compound; symmetry; case; measured; functional; remark; result
barium strontium rhodium oxide (BaSrRhO3); C2/m; (100) facet, 19.6 Å film; -; DFT-r2SCAN; -; N(E) within ~0.2 eV of EF 0.356 states/eV per atom
intermetallic TaMo7; R-3m; vanadium-on-Mo substitution (site 2 of 4), 1 in 28; -; r2SCAN+SOC; -; N(E) within ~0.4 eV of EF 0.480 states/eV per atom
zirconium niobium ruthenium carbide (ZrNbRuC); P-6m2; -; -; PBEsol+DMFT; -; "highest long-lived on-site d-electron moment in the paramagnetic (PM) phase 0.095 μB; largest unscreened (instantaneous) d-shell local moment 1.674 μB"
ordered Zr0.75Ti0.25Se2; R-3m; -; -; r2SCAN+D3(BJ); -; V/N 25 Å^3/atom
VHf2Se4S2; C2/m; -; -; rVV10; -; net magnetization 0.1 μB/atom
YbHg; Pm-3m; (110) surface, 7.8 Å film; -; DFT-r2SCAN; -; surface formation energy 0.9 J/m^2
sigma-Ni2P2O7; P21/c; -; volume = 10.71 Å³/atom (diffraction); r2SCAN+rVV10; not the ground state; V/N 10 Å^3/atom
ordered In0.8Ga0.2As; I-4m2; -; -; DFT-r2SCAN; -; "cell parameter a 4.256 angstrom; unit-cell edge length c 30.15 angstrom"
intermetallic In2Al; C2/c; -; -; DFT-HSE06; -; N(E) within ~0.2 eV of EF 0.387 states/eV per atom
Cr2NiB2; Immm; -; -; MACE-MPA-0 (machine-learned potential); -; heat of formation -0.4 eV atom⁻¹
intermetallic La2PtGa; P21/m; (010) facet, 10.8 Å film; -; SG4; -; N(E) within ~0.2 eV of EF 0.987 states/eV per atom
Sc6As2S; C2/m; -; -; SevenNet-l3i5 (machine-learned potential); -; bulk elastic modulus 75 GPa
intermetallic Zr3Co2Ga4; C2/m; (110) facet, 14.9 Å film; -; DFT-PBEsol; -; surface formation energy 2.0 J/m^2
potassium zinc phosphide (KZnP); P63/mmc; (11-20) facet, 10.1 Å film; -; GAM; doubtful: it includes the strain energy of another functional's geometry; surface formation energy 0.4 J/m^2
ordered Mg0.5Zn0.5S0.5Se0.5; Pm; As-on-Se substitution (site 4 of 4), 1 in 8; -; DFT-HSE06; -; "theoretical widest gap in the density of states around EF 2.180 eV; theoretical gap between the highest occupied and lowest unoccupied levels 0.000 eV"
BaFeTeO6; P312; -; -; DFT-HSE06; -; "theoretical gap between the highest occupied and lowest unoccupied levels 2.799 eV; largest atomic spin magnetic moment 1.981 μB"